Calculated properties

Si2GeC [Cm] by revTPSS -> calculated band gap 0.00 eV
Ga2Al2PAs3 [R3m], on the lattice of In2Al2PAs3 by PBEsol -> calculated band gap 0.44 eV
BiSI [P21/m] by HSE06+D3 -> calculated band gap 2.20 eV; vs observed: BiSI (Pnma): optical gap = 1.64 eV (optical absorption)
Fr2CsH3 [I4/mmm] by DD-r²SCANH -> calculated band gap 4.21 eV
Ta4Nb5 [P-3m1] by HISS -> calculated band gap 0.00 eV
Li2BaAsP [I4mm] by SOGGA (remark: doubtful: the gap is so narrow that the bands may be crossed or inverted) -> calculated band gap 0.06 eV
InGaN2 [I-42d], +1% biaxial strain in the (001) plane by HSE06 -> calculated band gap 1.41 eV; vs observed: In0.5Ga0.5N (alloy, wurtzite, P63mc): band gap = 1.75 eV (film, 295 K, optical absorption)
VCr2S6 [P-31m] by rVV10 -> calculated band gap 0.00 eV
SrMgGa4 [P6/mmm] by PBEsol+D3 -> calculated band gap 0.00 eV
BeZnS2 [R3m], -1.6% biaxial strain in the (0001) plane by HSE06 -> calculated band gap 3.71 eV
Cu2Sn3 [P-3m1] by HSE03 -> calculated band gap 0.00 eV
IrPt4 [I4/m] by LDA -> calculated band gap 0.00 eV
In4Sb3As [P3m1] by r²SCAN+SOC -> calculated band gap 0.00 eV
Y2Rh3Ge [R-3m] by HSE12 -> calculated band gap 0.00 eV
SrRuO3 [I4/mcm], -0.5% biaxial strain in the (110) plane by r²SCAN -> calculated band gap 0.00 eV; vs observed: unstrained SrRuO3 (Pnma): band gap = 0 eV (a metal, no gap)
half-Heusler TiIrSb [F-43m], at 2 GPa by HISS -> calculated band gap 2.05 eV; vs observed: TiIrSb (F-43m) at ambient pressure: optical gap = 2.4 eV (diffuse reflectance)
SnGe2Si7 [R3m] by HISS+SOC -> calculated band gap 0.56 eV
Rb2KTlI4 [P2/m], +2.4% uniaxial strain along [100], other dimensions held by LAK -> calculated band gap 3.89 eV
MgCd7SSe7 [P3m1], -1.5% biaxial strain in the (0001) plane, other dimensions held by DD-PBE0 -> calculated band gap 1.84 eV
Cd3GeN [Pm-3m] by HSEsol -> calculated band gap 0.00 eV
HgAlSeBr [Cm] by HSE06 -> calculated band gap 2.59 eV
Tl2HgSiSe4 [I-42m] by MVS -> calculated band gap 1.25 eV
HgZnTe2 [P-4m2] by GW (G0W0@r²SCAN) -> calculated band gap 0.80 eV
SrMg3S4 [P4/mmm] by DD-RSH-CAM -> calculated band gap 3.59 eV
B1 BaO, at 0.5 GPa by HSE06 -> calculated band gap 3.26 eV; vs observed: BaO (Fm-3m) at ambient pressure: band gap = 3.8 eV
cubic MgO2, -1.5% uniaxial strain along [001] by HSE06 -> calculated band gap 6.55 eV; vs observed: MgO2 (Pa-3): optical gap = 4.41 eV (nanostructure, UV-Vis absorption)
Cu2SnBr6 [R-3], at 8 GPa by HSE06+D3 -> calculated band gap 1.86 eV
La2PdCu [P4/mmm] by GAM -> calculated band gap 0.00 eV
Sn3GeSe4 [Pm], -1.5% uniaxial strain along [010] by r²SCAN -> calculated band gap 0.70 eV
Cu2HgSiSe2S2 [Fmm2] by GAM -> calculated band gap 0.36 eV
SiGe3O8 [P2] by DD-RSH-CAM -> calculated band gap 6.40 eV
Mg3Cu3S4Te2 [P3m1], at 2 GPa by HSE06 -> calculated band gap 0.00 eV